DFT results

La-Y-Zn-Ga compound LaY3Zn3Ga (R-3m), R-3m ordering, 50% unlike pairs / PBEsol / density of states within about 0.4 eV of the Fermi energy 0.853 states/eV per atom / G_Hill 31.85 GPa / E_Hill 81.82 GPa / max. Γ phonon freq. (computed cell) 165.1 1/cm / energy difference ΔE with respect to the R3m arrangement having 50% dissimilar-atom pairs -3.633 meV/atom / Poisson's ratio νH in the Hill approximation 0.284
UNi5 (F-43m), +1.5% biaxial strain in the (111) plane / PBEsol / min. optical phonon freq. at Γ (imag. as negative) 86.20 1/cm
Ni-Pd-Al compound NiPd7Al8 (Cm) / r2SCAN / volume 15.0 Å3/atom
Mg2GeO4 (I4/mmm) / r2SCAN / volume 10.3 Å3/atom; vs observed: Mg2GeO4 (Fd-3m): volume 10.01 Å³/atom (diffraction)
C4H6N2S2Sn (Pmmn), pressure: 3 GPa / r²SCAN+rVV10+SOC / electron effective mass m* 0.86 m_0
ZrNbW4Cr2N4 (I4mm), -2.4% uniaxial deformation along [001] / PBEsol+DMFT / largest paramagnetic-state d-shell local moment at long times 0.100 Bohr magnetons / largest instantaneous d-shell moment m_inst 1.804 Bohr magnetons / quasiparticle mass renormalisation 1.050
ZrTiNi2Si2 (R3m) / HSE06 / bulk modulus B 167 GPa
LuOBr (Pmmn) / HSE06+BSE (remark: doubtful) / binding energy of the first direct exciton 0.907 eV / first bright exciton energy EX 4.933 eV / n(589 nm) with excitonic effects 2.020